Na2HfCl2Br4 (C2/m) was studied in DD-r2SCANH, where its calculated band gap Eg equals 6.08 eV. Within hybrid DFT (HSE06), Mo₂IrSi₃ (P4/mmm) is found to have a calculated band gap Eg of 0.00 eV. Within hybrid DFT (HSE06), Sc4As3S (Cmmm) (+2% biaxial strain in the (001) plane) is found to have a calculated band gap Eg of 0.00 eV. Within hybrid DFT (HSE06), Sn₄CGe₃ (Amm2) is found to have a calculated band gap Eg of 0.00 eV. Within B1WC, GaAlBP₃ (P3m1) (at 16 GPa) is found to have a calculated band gap Eg of 1.24 eV. Within hybrid DFT (HSE06), SnGe₂Te₃ (Cm) is found to have a calculated band gap Eg of 0.70 eV. Within HISS+SOC, Ta3MoN4 (P-6m2) is found to have a calculated band gap Eg of 0.00 eV. Within DFT (LDA), CsRb₂TlCl₄ (P2/m) is found to have a calculated band gap Eg of 3.89 eV. SrGa₂O₄ (Pnma) (in the unit cell of SrAl₂O₄) was studied in DFT-PBEsol, where its calculated band gap Eg equals 3.67 eV. In the lab, unstrained SrGa2O4 (phase not stated) shows an optical gap of 4.7 eV (optical absorption). Within DD-RSH-CAM, Mg₃SrO₄ (Cmmm) is found to have a calculated band gap Eg of 6.36 eV. Ni₂Ge (P6₃/mmc) (under biaxial strain of +2% in the (0001) plane) was studied in DFT (LDA), where its calculated band gap Eg equals 0.00 eV. Within hybrid DFT (HSE06), FrK4Br5 (Immm) (+3.6% uniaxial strain along [010], other dimensions held) is found to have a calculated band gap Eg of 5.23 eV. Rh₄As₄Se₃S (R3) was studied in DFT (LDA), where its calculated band gap Eg equals 0.88 eV. Ba3SSe2 (Immm) was studied in HISS, where its calculated band gap Eg equals 3.18 eV. Within HSE03, GaAlN2 (R-3m) (+1.6% uniaxial strain along [11-20]) is found to have a calculated band gap Eg of 3.21 eV. Within hybrid DFT (HSE06), BaAg₂HfSeS₃ (P1) is found to have a calculated band gap Eg of 1.68 eV. Within hybrid DFT (HSE06), Hf₂ZrN (Cmmm) (uniaxially strained by -1.2% along [010]) is found to have a calculated band gap Eg of 0.00 eV. Be₂PN₃ (Cmc2₁) (at 2.5 GPa) was studied in TASK, where its calculated band gap Eg equals 6.16 eV. Within HSEsol, Sb₂SSeTe (P2₁/m) (under biaxial strain of +1% in the (010) plane) is found to have a calculated band gap Eg of 0.48 eV. B₄CO₄ (I4̄) (at 5 GPa) was studied in hybrid DFT (HSE06), where its calculated band gap Eg equals 7.05 eV. AgCuAlIn₃ (I2₁2₁2₁) was studied in rev-vdW-DF2, where its calculated band gap Eg equals 0.00 eV. BaO₂ (Cmcm) was studied in hybrid DFT (HSE06) (remark: doubtful: it relaxed to a cell whose proportions differ from the given one's by over 8%), where its calculated band gap Eg equals 4.12 eV. SrCaI₄ (Cmmm) was studied in ωB97X, where its calculated band gap Eg equals 8.94 eV. chalcopyrite ZnGeAs2 (I-42d) (-2% uniaxial strain along [100]) was studied in hybrid DFT (HSE06), where its calculated band gap Eg equals 1.00 eV. In the lab, unstrained ZnGeAs2 (I-42d) shows a band gap of 1.15 eV. Zn₄AuCu (P4/mmm) (in the unit cell of Pd₄AuCu) was studied in r2SCAN+rVV10, where its calculated band gap Eg equals 0.00 eV. Within hybrid DFT (HSE06), Mg3Cd3S4Se2 (P4mm) is found to have a calculated band gap Eg of 1.52 eV. Within PBEsol+U, NbVO₅ (P4/nmm) (at 6 GPa) is found to have a calculated band gap Eg of 1.82 eV. SnCl2 (C2/m) was studied in hybrid DFT (HSE06), where its calculated band gap Eg equals 2.80 eV. Measurements on SnCl2 (Pnma) find a band gap of 3.9 eV (300 K, diffuse reflectance). Within hybrid DFT (HSE06), Zr₄TiVN₆ (P3m1) is found to have a calculated band gap Eg of 0.00 eV. Within HISS+SOC, WMo2AlN4 (P3m1) is found to have a calculated band gap Eg of 0.00 eV. Li2Tl2STe3 (C2) (+1% biaxial strain in the (001) plane) was studied in hybrid DFT (HSE06), where its calculated band gap Eg equals 1.33 eV. Within evGW0@r2SCAN, In₂GaPAs₂ (Imm2) is found to have a calculated band gap Eg of 0.89 eV.